Computed values

With r2SCAN, we obtain for Rh2As (space group Fm-3m) an electrical resistivity at 300 K of 4.5 μΩ cm.

With r2SCAN, we obtain for W$_2$ReRh$_3$ (space group No. 13) an electrical resistivity at 300 K of 14.2 μΩ cm.

Experimentally, RuAl (Pm-3m) has a resistivity of 14.3 μΩ cm (polycrystal, 300 K, van der Pauw). With r2SCAN, we obtain for B2 RuAl (space group Pm-3m) an electrical resistivity at 300 K of 6.8 μΩ cm.

Calculations on MoRe$_2$B (space group No. 63) with PBEsol yield an electrical resistivity at 300 K of 32.2 μΩ cm.